First-principles data

When Li4Sr3Sn2N6 (C2/m) is calculated with DFT-PBEsol, the atomic volume is 14.3 A^3/atom.
We ran mBEEF on Ta4Nb3 (I4/mmm) and found that its atomic volume is 17.4 A^3/atom.
When Li2GeO3 (P212121) is calculated with DFT-r2SCAN, the atomic volume is 11.0 A^3/atom. Experiment gives Li2GeO3 (Cmc21) a volume of 10.66 Å³/atom (diffraction).
When TaGe (I41/amd) is calculated with PET-MAD-S 1.6 (machine-learned potential) (remark: doubtful: it relaxed to a cell whose proportions differ from the given one's by over 8%), the atomic volume is 16.7 A^3/atom.
When BaSeBr (Immm) (-1.5% strain applied along the [010] axis) is calculated with SevenNet-0 (machine-learned potential), the atomic volume is 37.3 A^3/atom.
When Hg2GeSiAs4 (I-4) is calculated with DFT-HSE06, the atomic volume is 24.6 A^3/atom.
We ran DFT (LDA) on Sn2Ge3C (Imm2) and found that its atomic volume is 20.9 A^3/atom.
When RuTaO4 (I41md) is calculated with DFT-PBEsol (remark: doubtful), the atomic volume is 11.0 A^3/atom.
When MgGa2Se4 (magnesium gallium selenide) (I-4) is calculated with PET-MAD-S 1.6 (machine-learned potential), the atomic volume is 25.6 A^3/atom.
We ran PET-OMat-S (machine-learned potential) on Cs2CdSnBr6 (Fm-3m) and found that its atomic volume is 38.3 A^3/atom.
When FeRuIr6 (Cmmm) is calculated with HISS (remark: not the ground state; doubtful), the atomic volume is 13.7 A^3/atom.
We ran DFT-HSE06 on CsKGeCl6 (F-43m) and found that its atomic volume is 29.8 A^3/atom.